Computed values

## AgLiF4 (#14)
HSE06@PBE results
computed minimum vertical band gap: 3.759 eV

## HgZnS2 (P3m1), -2% uniaxial strain along [11-20]
PBE results
remark: doubtful: the gap is so narrow that the bands may be crossed or inverted
computed minimum vertical band gap: 0.055 eV

## elpasolite YNaCs2Br6 (#225)
PBE results
computed minimum vertical band gap: 4.140 eV

## ordered Na0.5Li0.5IrO2 (#10), biaxially strained by +1.2% in the (010) plane
HSE06@PBE results
computed minimum vertical band gap: 2.937 eV

## trisodium orthovanadate (Na3VO4) (#121), in the Ag3VO4 lattice
HSE06+D3(BJ) results
computed minimum vertical band gap: 5.764 eV

## ordered Cd0.5Zn0.5Te (#31), (001) biaxial strain, ε_∥ = +2%, ε_⊥ = 0
HSE06@PBE results
computed minimum vertical band gap: 1.483 eV

## AlGaInP3 (#156), in the InGaAlAs3 lattice
HSE06 results
computed minimum vertical band gap: 1.433 eV

## In4Al2As5Sb (Cm), +1% biaxial strain in the (100) plane
HSE06 results
computed minimum vertical band gap: 0.860 eV

## GeSi2N4 (Pm), -0.8% biaxial strain in the (001) plane
PBE0@PBE results
computed minimum vertical band gap: 5.968 eV

## CdZn3S4 (P3m1)
PBE0@PBE results
computed minimum vertical band gap: 3.365 eV
measured: Cd0.25Zn0.75S (alloy, P63mc): band gap 3.2 eV (film, optical absorption)

## cubic strontium titanium oxide (#221), under uniaxial strain of +3% in the [111] direction
PBE0 results
computed minimum vertical band gap: 4.194 eV
measured: unstrained SrTiO3 (Pm-3m): smallest direct gap 3.85 eV (spectroscopic ellipsometry at room temperature)

## NbTaMgO6 (#113), (001) biaxial strain, ε_∥ = -3.6%, ε_⊥ = 0
PBE0@PBE results
computed minimum vertical band gap: 5.425 eV

## cubic strontium zirconium oxide (#221)
GW (G0W0@LDA) results
computed minimum vertical band gap: 5.521 eV

## ordered RuGe0.5Si0.5 (#4), +1.5% strain along the [010] axis, no transverse cell relaxation
PBE results
remark: doubtful: the gap is so narrow that the bands may be crossed or inverted
computed minimum vertical band gap: 0.261 eV
measured: unstrained RuGe0.5Si0.5 (alloy, P213): band gap 0.2 eV (electrical transport)

## stannite SnZnAg2Te4, under uniaxial strain of -4.5% in the [001] direction
HSEsol results
computed minimum vertical band gap: 0.232 eV

## rhombohedral lanthanum aluminum oxide, under uniaxial strain of +1.5% in the [11-20] direction
PBEsol results
computed minimum vertical band gap: 3.690 eV
measured: unstrained LaAlO3 (R-3c): band gap 5.6 eV (single crystal, optical measurement)

## Sc3In2N5 (R-3m)
HSE06 results
computed minimum vertical band gap: 3.104 eV

## SnGeSi4 (#44), (001) biaxial strain, ε_∥ = +1.5%, ε_⊥ = 0
HSE06@PBE results
computed minimum vertical band gap: 0.824 eV

## InGa3Te4 (P3m1), -1% uniaxial strain along [1-100]
PBE0@PBE results
computed minimum vertical band gap: 1.558 eV

## SnMgO2 (#166)
PBE+D2 results
remark: doubtful: the gap is so narrow that the bands may be crossed or inverted
computed minimum vertical band gap: 1.387 eV

## boron nitride (BN) (#42)
GW (G0W0@PBE) results
computed minimum vertical band gap: 6.220 eV
measured: BN (hexagonal (layered), P63/mmc): smallest direct gap 6.42 eV (film, 300 K, photocurrent excitation spectroscopy)

## GaScO3 (#161)
vdW-DF-C09 results
computed minimum vertical band gap: 3.722 eV

## SnZrSe4 (#82), biaxially strained by +4.5% in the (110) plane
HSE06@PBE results
computed minimum vertical band gap: 1.601 eV

## rhombohedral barium titanium oxide (#160)
HSE06 results
computed minimum vertical band gap: 4.335 eV
measured: BaTiO3 (tetragonal, P4mm): smallest direct gap 3.05 eV (single crystal, 298 K, from k^2 extrapolation, optical absorption edge)